In2Co (space group Fddd), under 5 GPa / DFT-r2SCAN / volume: 17 Å³ per atom [observed: In2Co (Fddd) at ambient pressure: volume = 18.46 Å³/atom (diffraction)]
MnLiRb2H6 (space group P-3m1) / r2SCAN+rVV10 / volume: 14 Å³ per atom